First-principles data

| formula | space group | case | theory | remark | result | lab value |
|---|---|---|---|---|---|---|
| LiSbTe₂ | P3̄m1 | -3% uniaxial deformation along [0001] | r²SCAN | - | total energy per atom referenced to zero strain 3.146 meV atom⁻¹; tension-positive uniaxial stress -1.280 GPa | - |
| ordered AgCl₀.₅Br₀.₅ | R3̄m | +1.5% biaxial strain parallel to (0001) | revPBE+D3(BJ) | - | calculated E_g 0.74 eV | - |
| ordered Pd₂Si₀.₅Ge₀.₅ | P6̄m2 | - | RPBE | - | density of states N(E) averaged over approximately E_F ± 0.2 eV 0.515 states/eV per atom | - |
| BN | P-6m2 | -1% biaxial strain in the (0001) plane | LDA | doubtful: the k-points may have missed a band edge, or a crossing of bands | effective mass of electrons 0.81 m_0 | - |
| TiNb₂TaSi₄ | Pmm2 | -1% uniaxial deformation along [100] | PBEsol | - | lattice constant a 3.317 Å; b-axis lattice constant 7.857 Å; cell parameter along the c axis 4.700 Å; mass density 7.144 g cm⁻³; average nearest-neighbor distance ⟨d_NN⟩ 2.607 Å; smallest first-neighbour distance of silicon 2.584 Å | - |
| magnesium monoxide (MgO) | - | - | AM05 | - | formation energy from the elements -2.75 eV per atom | formation enthalpy -601.7 kJ/mol (periclase, 298 K, coarse crystals) |
| YLaSiGeO₇ | P1 | biaxially strained by +3.6% in the (010) plane, cell otherwise fixed | PBEsol | - | effective mass of electrons 0.50 m_0 | - |
| KMnH₃ | Pm3̄m | FM | r²SCAN | - | magnetic moment per atom 0.91 Bohr magnetons per atom | - |
| KAgH₂O₂ | Pm | - | MACE-MPA-0 (machine-learned potential) | without LO-TO splitting | maximum zone-center phonon frequency (no LO-TO splitting) 3644 1/cm | - |
| Sr₃CdF₈ | Pm3̄m | - | PBE | - | effective mass of electrons 0.59 m_0 | - |
| LiCuHBr | P3m1 | - | PBEsol | - | effective mass of electrons 0.33 m_0 | - |
| YScN₂ | C2/m | ordered C2/m structure | HSEsol | doubtful: the step to a band edge, which was taken from another method's bands, may not hold here | calculated E_g 0.86 eV | - |
| FeNiGe₂ | Pmc2₁ | -2.25% biaxial strain parallel to (001) | PET-OMat-S (machine-learned potential) | - | total energy per atom referenced to zero strain 7.344 meV atom⁻¹; average in-plane normal stress (+ tensile, − compressive) -4.099 GPa | - |
| NbAsP | Cm | - | PBEsol | - | formation energy from the elements -0.68 eV per atom | - |
| CdCl2 | P-3m1 | - | TPSS | - | calculated E_g 3.79 eV | CdCl2 (R-3m): band gap 6.4 eV (single crystal, near-normal-incidence reflectance) |
| niobia (Nb₂O₅) | Pmmn | +1.2% biaxial strain parallel to (001) | PBE | doubtful | total energy per atom referenced to zero strain 4.763 meV atom⁻¹ | - |
| ordered Zr₀.₇₅Ti₀.₂₅O₂ | I4̄2m | +2% biaxial strain parallel to (110) | vdW-DF-C09 | - | calculated minimum direct energy gap 3.449 eV | - |
| ordered Sn₀.₅Ge₀.₅O₂ | P3̄m1 | -1% biaxial strain parallel to (0001) | rVV10 | - | total energy per atom referenced to zero strain 3.055 meV atom⁻¹; average in-plane normal stress (+ tensile, − compressive) -3.733 GPa | - |
| ordered Sc₀.₅Ga₀.₁₂₅Al₀.₃₇₅N | Pm | +1% uniaxial deformation along [100] | PET-OMAD-S (machine-learned potential) | - | total energy per atom referenced to zero strain 1.194 meV atom⁻¹; tension-positive uniaxial stress 3.851 GPa | - |
| Zr₂MoN₃ | P3̄m1 | -0.8% uniaxial deformation along [0001] | PET-OMat-S (machine-learned potential) | - | total energy per atom referenced to zero strain 0.592 meV atom⁻¹; tension-positive uniaxial stress -2.056 GPa | - |
| LaRe₂SiC | Cmcm | - | SevenNet-l3i5 (machine-learned potential) | - | V/N 16.6 Å3/atom | - |
| ScZn₃B | Pm3̄m | - | PBEsol | - | lowest optical-branch frequency at the BZ center (negative for an imaginary mode) -139.6 1/cm | - |
| CaNiGeH | P4/nmm | -0.5% biaxial strain in the (100) plane | PBEsol | - | cell parameter along the c axis 7.523 Å; mass density 4.896 g cm⁻³; average nearest-neighbor distance ⟨d_NN⟩ 2.297 Å; smallest first-neighbour distance of hydrogen 2.274 Å; distance from hydrogen to the furthest atom in its first coordination sphere 2.280 Å; lattice strain perpendicular to the (100) planes 0.246 % | unstrained CaNiGeH (P4/nmm): a = 3.999, c = 7.76 Å (diffraction) |
| Ga₂AlP₃ | Cmc2₁ | +2.4% biaxial strain parallel to (100) | GFN1-xTB (tight binding) | - | V/N 22.9 Å3/atom | - |